First-principles data

With PET-OMat-S (machine-learned potential), we obtain for SrSnSeO6 (P312) (on the lattice of SrSnTeO6) (remark: without LO-TO splitting) a top optical phonon of 609 cm-1.
Calculations on AlSbO4 (I-4) with r2SCAN yield a density of 3.090 g/cm³, a mean distance to the nearest neighbour of 1.768 Å, a lattice constant a of 5.379 Å and a lattice constant c of 7.904 Å.
With r2SCAN, we obtain for CaHfPt2 (P4/mmm) a calculated band gap of 0.00 eV.
Calculations on ScAuS2 (R-3m) with r2SCAN yield a hole mass (harmonic mean over directions) of 0.421 m_e.
With MACE-MPA-0 (machine-learned potential), we obtain for Li2Pd3Zn (P4/mmm) a bulk modulus of 79 GPa.
With r2SCAN, we obtain for HfTiSnO6 (P312) (at 4.5 GPa) a volume of 11.2 Å³/atom.
Calculations on AuY2LiO2Te2 (P-4m2) (uniaxially strained by +1.6% along [100]) with GW (G₀W₀@HSE06) yield a calculated band gap of 1.65 eV.
Calculations on Sr2IrRhIn4 (Amm2) with PBEsol yield a lowest optical phonon at the zone centre (negative if imaginary) of 75.39 cm⁻¹.
Calculations on ordered Mg0.25Cd0.25Zn0.5O (Pmm2) with r2SCAN yield a lattice constant a of 3.297 Å, a lattice constant b of 6.683 Å, a lattice constant c of 4.634 Å, a density of 5.390 g/cm³ and a mean distance to the nearest neighbour of 1.993 Å.
Calculations on ordered Ga0.5Al1.5PBi (R3m) ((0001) plane strained biaxially by +0.75%) with SG4 yield a volume of 25.7 Å³/atom.
With r2SCAN, we obtain for KNbO3 (P4mm) (-4.5% uniaxial strain along [001], other dimensions held) (remark: doubtful: two programs disagree under PBEsol; without LO-TO splitting) a top optical phonon of 542 cm-1. When unstrained KNbO3 (orthorhombic perovskite, Amm2) is measured, the highest zone-centre phonon is 600 cm⁻¹ (ceramic, 300 K, Raman).
With PBEsol+D3, we obtain for Sn2F3Cl (Cmcm) (remark: doubtful: it includes the strain energy of another functional's geometry) an energy of formation of -1.96 eV/atom.
Calculations on CaRh2Ge2 (I4/mmm) with PBEsol yield a phonon-limited resistivity at 300 K of 13.2 μΩ cm.
Calculations on TaLuO4 (Cmc21) (lattice parameters set to LaTaO4 values) with RS-DDH yield a calculated smallest direct gap of 5.868 eV.
Calculations on RuRh3Pt4 (P4/mmm) with PBEsol yield an energy of formation of 0.13 eV/atom.
With r2SCAN, we obtain for Ti2TaN3 (P63mc) a density of 7.121 g/cm³, a mean distance to the nearest neighbour of 1.928 Å, a lattice constant a of 3.220 Å, a lattice constant c of 16.56 Å and a mean distance from the Ti site to its 4 nearest neighbours of 1.951 Å.